First-principles data

With rVV10, we obtain for ordered MoS<sub>1.5</sub>Se<sub>0.5</sub> (space group Pm) a lowest zone-center optical phonon frequency (negative if imaginary) of 121.4 cm⁻¹.
With PBEsol, we obtain for IrSnTe (space group P2<sub>1</sub>/c) (-3% biaxial strain in the (001) plane) a calculated direct band gap of 0.657 eV.
With r2SCAN, we obtain for Tl<sub>2</sub>HSBr (space group P2<sub>1</sub>/m) (-1% uniaxial strain along [100]) an average volume per atom of 27.1 A^3/atom.
Calculations on BeCd<sub>4</sub>Se<sub>3</sub>Te<sub>2</sub> (space group Imm2) (at 2 GPa) with PBEsol yield a lowest zone-center optical phonon frequency (negative if imaginary) of 22.62 cm⁻¹.
Calculations on Pd2Ni4Zn5Cd (space group I4/mmm) with SevenNet-0 (machine-learned potential) yield a polycrystalline shear modulus in the Voigt-Reuss-Hill approximation of 25.68 GPa, a Hill Young's modulus E<sub>H</sub> of 72.44 GPa, a Γ-point frequency of the computational cell's topmost phonon branch of 217.9 cm⁻¹, an alloy formation enthalpy from the P4/mmm parent compounds PdNi<sub>2</sub>Zn<sub>3</sub> and PdNi<sub>2</sub>Cd<sub>3</sub> of 11.53 meV atom⁻¹, a ν (Hill average) of 0.410 and a longitudinal wave speed c<sub>L</sub> in a polycrystal of 4.313 km/s.
With HSE06, we obtain for ZrRu<sub>3</sub>B (space group Pm-3m) a compression modulus of 266 GPa.
Calculations on ordered Al<sub>0.25</sub>In<sub>0.75</sub>Te (space group Pm-3m) with PET-OMAD-S (machine-learned potential) yield a v<sub>t</sub> (polycrystal) of 1.715 km/s and a Θ<sub>D</sub> (elastic) of 188.4 K.
With LDA, we obtain for Ga<sub>3</sub>AlAsP<sub>3</sub> (space group Pmm2) a Γ-point frequency of the computational cell's topmost phonon branch of 426.7 cm⁻¹.
Calculations on Ta<sub>6</sub>O (space group C2/m) (-2.4% biaxial strain in the (001) plane) with optB88-vdW yield a mean density of states in a window of roughly ±0.2 eV centred on E<sub>F</sub> of 0.541 states/eV per atom.
With PBEsol, we obtain for CdTlGaSe2Te2 (space group C2) (remark: without LO-TO splitting) an ω<sub>max</sub>(Γ) of 238 cm⁻¹.
With MACE-MPA-0 (machine-learned potential), we obtain for MoPt<sub>6</sub>Zn (space group P4/mmm) an average volume per atom of 15.4 A^3/atom.
Measurements on Mg2Ge (Fm-3m) find a band gap of 0.54 eV (polycrystal). With HSEsol, we obtain for Mg<sub>2</sub>Ge (space group P4/nmm) a calculated electronic band gap of 0.00 eV.
With r2SCAN, we obtain for K<sub>2</sub>CdSiSe<sub>4</sub> (space group I-42m) an enthalpy of formation of -0.89 eV atom⁻¹.
Calculations on Na<sub>2</sub>Ta<sub>2</sub>SeS<sub>3</sub> (space group P3m1) with PET-OMat-S (machine-learned potential) yield a polycrystalline shear modulus in the Voigt-Reuss-Hill approximation of 44.33 GPa, a Hill Young's modulus E<sub>H</sub> of 111.5 GPa, an elastic tensor component C<sub>11</sub> of 153.6 GPa, an elastic tensor component C<sub>12</sub> of 60.79 GPa, an elastic tensor component C<sub>13</sub> of 37.00 GPa and an elastic tensor component C<sub>33</sub> of 124.3 GPa.
With PET-MAD-S 1.6 (machine-learned potential), we obtain for LaZrAs (space group P4/nmm) a lowest zone-center optical phonon frequency (negative if imaginary) of 77.48 cm⁻¹.
With LDA, we obtain for Rb<sub>2</sub>SiSe<sub>3</sub> (space group P-1) (remark: doubtful: it includes the strain energy of another functional's geometry) an enthalpy of formation of -0.95 eV atom⁻¹.